DFT results

Task: estimate the r²SCAN result for CeCu2In (Fm-3m) (remark: metallic, and in good metals electrons carry most of the heat).
Answer: bulk/shear modulus ratio 2.11, compressional wave velocity 3.96 km s⁻¹, transverse acoustic velocity 2.14 km s⁻¹, mean acoustic wave velocity 2.38 km s⁻¹, characteristic Debye temperature Θ 265 K and theoretical minimum κ_L 0.64 W m⁻¹ K⁻¹

Task: estimate the r2SCAN+rVV10 result for Mn3GeS7 (P1).
Answer: bulk/shear modulus ratio 1.69, compressional wave velocity 4.01 km s⁻¹, transverse acoustic velocity 2.31 km s⁻¹, mean acoustic wave velocity 2.56 km s⁻¹, characteristic Debye temperature Θ 278 K and theoretical minimum κ_L 0.64 W m⁻¹ K⁻¹

Task: estimate the r2SCAN+U result for BaYCoMnO5 (Cm) (remark: metallic, and in good metals electrons carry most of the heat).
Answer: bulk/shear modulus ratio 2.02, compressional wave velocity 6.22 km s⁻¹, transverse acoustic velocity 3.40 km s⁻¹, mean acoustic wave velocity 3.79 km s⁻¹, characteristic Debye temperature Θ 482 K and theoretical minimum κ_L 1.3 W m⁻¹ K⁻¹

Task: estimate the r²SCAN result for Pd6AlSb (P4/mmm) (remark: metallic, and in good metals electrons carry most of the heat).
Answer: bulk/shear modulus ratio 2.74, compressional wave velocity 4.92 km s⁻¹, transverse acoustic velocity 2.44 km s⁻¹, mean acoustic wave velocity 2.73 km s⁻¹, characteristic Debye temperature Θ 328 K and theoretical minimum κ_L 0.88 W m⁻¹ K⁻¹

Q: What does r²SCAN give for Hf2TiNiIr2Al3 (Amm2) (remark: metallic, and in good metals electrons carry most of the heat)?
A: The bulk/shear modulus ratio is 1.96, the compressional wave velocity is 5.27 km s⁻¹, the transverse acoustic velocity is 2.91 km s⁻¹, the mean acoustic wave velocity is 3.24 km s⁻¹, the characteristic Debye temperature Θ is 384 K and the theoretical minimum κ_L is 0.98 W m⁻¹ K⁻¹.

Q: What does r²SCAN give for La2NiAs2 (P6_3/mmc) (remark: metallic, and in good metals electrons carry most of the heat)?
A: The bulk/shear modulus ratio is 2.00, the compressional wave velocity is 4.66 km s⁻¹, the transverse acoustic velocity is 2.56 km s⁻¹, the mean acoustic wave velocity is 2.85 km s⁻¹, the characteristic Debye temperature Θ is 294 K and the theoretical minimum κ_L is 0.65 W m⁻¹ K⁻¹.

Q: What does r2SCAN+U give for Ba2Mn3(SeO3)6 (P21/c)?
A: The bulk/shear modulus ratio is 1.86, the compressional wave velocity is 4.28 km s⁻¹, the transverse acoustic velocity is 2.40 km s⁻¹, the mean acoustic wave velocity is 2.67 km s⁻¹, the characteristic Debye temperature Θ is 320 K and the theoretical minimum κ_L is 0.82 W m⁻¹ K⁻¹.

Q: What does r²SCAN give for FePdOTe (P4/nmm) (remark: metallic, and in good metals electrons carry most of the heat)?
A: The bulk/shear modulus ratio is 3.31, the compressional wave velocity is 3.98 km s⁻¹, the transverse acoustic velocity is 1.85 km s⁻¹, the mean acoustic wave velocity is 2.08 km s⁻¹, the characteristic Debye temperature Θ is 241 K and the theoretical minimum κ_L is 0.65 W m⁻¹ K⁻¹.

Q: What does r2SCAN+rVV10 give for SrYCuTe2S (Cmcm)?
A: The bulk/shear modulus ratio is 1.59, the compressional wave velocity is 4.19 km s⁻¹, the transverse acoustic velocity is 2.45 km s⁻¹, the mean acoustic wave velocity is 2.72 km s⁻¹, the characteristic Debye temperature Θ is 273 K and the theoretical minimum κ_L is 0.57 W m⁻¹ K⁻¹.

Q: What does r²SCAN give for ScTiCoRu (P4mm) (remark: metallic, and in good metals electrons carry most of the heat)?
A: The bulk/shear modulus ratio is 1.84, the compressional wave velocity is 6.14 km s⁻¹, the transverse acoustic velocity is 3.45 km s⁻¹, the mean acoustic wave velocity is 3.84 km s⁻¹, the characteristic Debye temperature Θ is 464 K and the theoretical minimum κ_L is 1.2 W m⁻¹ K⁻¹.

Task: estimate the r²SCAN result for La8RuAu2 (C2/m) (remark: metallic, and in good metals electrons carry most of the heat).
Answer: bulk/shear modulus ratio 3.11, compressional wave velocity 2.41 km s⁻¹, transverse acoustic velocity 1.14 km s⁻¹, mean acoustic wave velocity 1.29 km s⁻¹, characteristic Debye temperature Θ 122 K and theoretical minimum κ_L 0.26 W m⁻¹ K⁻¹

Task: estimate the r2SCAN+rVV10 result for TeSO5 (P-1).
Answer: bulk/shear modulus ratio 1.79, compressional wave velocity 4.34 km s⁻¹, transverse acoustic velocity 2.46 km s⁻¹, mean acoustic wave velocity 2.73 km s⁻¹, characteristic Debye temperature Θ 343 K and theoretical minimum κ_L 0.91 W m⁻¹ K⁻¹

Q: What does r²SCAN give for Mn2Ni3Zn (P4/mmm) (remark: metallic, and in good metals electrons carry most of the heat)?
A: The bulk/shear modulus ratio is 2.04, the compressional wave velocity is 5.70 km s⁻¹, the transverse acoustic velocity is 3.11 km s⁻¹, the mean acoustic wave velocity is 3.47 km s⁻¹, the characteristic Debye temperature Θ is 449 K and the theoretical minimum κ_L is 1.3 W m⁻¹ K⁻¹.

Q: What does r²SCAN give for Mn2AgAl3 (P4/mmm) (remark: metallic, and in good metals electrons carry most of the heat)?
A: The bulk/shear modulus ratio is 1.62, the compressional wave velocity is 5.76 km s⁻¹, the transverse acoustic velocity is 3.35 km s⁻¹, the mean acoustic wave velocity is 3.72 km s⁻¹, the characteristic Debye temperature Θ is 453 K and the theoretical minimum κ_L is 1.2 W m⁻¹ K⁻¹.

Task: estimate the r²SCAN result for La4Au (I4/m) (remark: metallic, and in good metals electrons carry most of the heat).
Answer: bulk/shear modulus ratio 1.94, compressional wave velocity 2.55 km s⁻¹, transverse acoustic velocity 1.41 km s⁻¹, mean acoustic wave velocity 1.57 km s⁻¹, characteristic Debye temperature Θ 145 K and theoretical minimum κ_L 0.29 W m⁻¹ K⁻¹
Measurements on La4Au (amorphous, metallic glass) find a Debye temperature of 96 K.

Q: What does r2SCAN+rVV10 give for C2H4N4S (P2_1/c)?
A: The bulk/shear modulus ratio is 2.44, the compressional wave velocity is 4.00 km s⁻¹, the transverse acoustic velocity is 2.06 km s⁻¹, the mean acoustic wave velocity is 2.31 km s⁻¹, the characteristic Debye temperature Θ is 321 K and the theoretical minimum κ_L is 0.99 W m⁻¹ K⁻¹.

Task: estimate the r²SCAN result for Ba2Ag3Zn4In (P-4m2) (remark: metallic, and in good metals electrons carry most of the heat).
Answer: bulk/shear modulus ratio 4.67, compressional wave velocity 3.05 km s⁻¹, transverse acoustic velocity 1.24 km s⁻¹, mean acoustic wave velocity 1.41 km s⁻¹, characteristic Debye temperature Θ 146 K and theoretical minimum κ_L 0.37 W m⁻¹ K⁻¹

Task: estimate the r²SCAN result for Ba2Mg2CuP3 (P6_3/mmc).
Answer: bulk/shear modulus ratio 1.44, compressional wave velocity 5.22 km s⁻¹, transverse acoustic velocity 3.13 km s⁻¹, mean acoustic wave velocity 3.46 km s⁻¹, characteristic Debye temperature Θ 355 K and theoretical minimum κ_L 0.76 W m⁻¹ K⁻¹

Q: What does r²SCAN give for Heusler YPd2Pb (remark: metallic, and in good metals electrons carry most of the heat)?
A: The bulk/shear modulus ratio is 4.46, the compressional wave velocity is 3.61 km s⁻¹, the transverse acoustic velocity is 1.50 km s⁻¹, the mean acoustic wave velocity is 1.70 km s⁻¹, the characteristic Debye temperature Θ is 186 K and the theoretical minimum κ_L is 0.50 W m⁻¹ K⁻¹.
Experimentally, it has a Debye temperature of 198 K (calorimetric, specific heat).

Q: What does r²SCAN give for La2NiPdZn4 (Amm2) (remark: metallic, and in good metals electrons carry most of the heat)?
A: The bulk/shear modulus ratio is 2.94, the compressional wave velocity is 3.82 km s⁻¹, the transverse acoustic velocity is 1.85 km s⁻¹, the mean acoustic wave velocity is 2.08 km s⁻¹, the characteristic Debye temperature Θ is 231 K and the theoretical minimum κ_L is 0.58 W m⁻¹ K⁻¹.

Task: estimate the r²SCAN result for BaPt2S3 (P41212).
Answer: bulk/shear modulus ratio 5.46, compressional wave velocity 3.50 km s⁻¹, transverse acoustic velocity 1.34 km s⁻¹, mean acoustic wave velocity 1.52 km s⁻¹, characteristic Debye temperature Θ 157 K and theoretical minimum κ_L 0.41 W m⁻¹ K⁻¹

Q: What does r²SCAN give for Sc6PtAs2S3 (C2/m) (remark: metallic, and in good metals electrons carry most of the heat)?
A: The bulk/shear modulus ratio is 1.78, the compressional wave velocity is 5.70 km s⁻¹, the transverse acoustic velocity is 3.24 km s⁻¹, the mean acoustic wave velocity is 3.60 km s⁻¹, the characteristic Debye temperature Θ is 400 K and the theoretical minimum κ_L is 0.95 W m⁻¹ K⁻¹.

Task: estimate the r²SCAN result for Sc3RuIn (Fmmm) (remark: metallic, and in good metals electrons carry most of the heat).
Answer: bulk/shear modulus ratio 4.68, compressional wave velocity 4.29 km s⁻¹, transverse acoustic velocity 1.75 km s⁻¹, mean acoustic wave velocity 1.98 km s⁻¹, characteristic Debye temperature Θ 213 K and theoretical minimum κ_L 0.56 W m⁻¹ K⁻¹

Q: What does r²SCAN give for Cr3GeN (P-42_1m) (remark: metallic, and in good metals electrons carry most of the heat)?
A: The bulk/shear modulus ratio is 1.94, the compressional wave velocity is 5.77 km s⁻¹, the transverse acoustic velocity is 3.19 km s⁻¹, the mean acoustic wave velocity is 3.55 km s⁻¹, the characteristic Debye temperature Θ is 455 K and the theoretical minimum κ_L is 1.3 W m⁻¹ K⁻¹.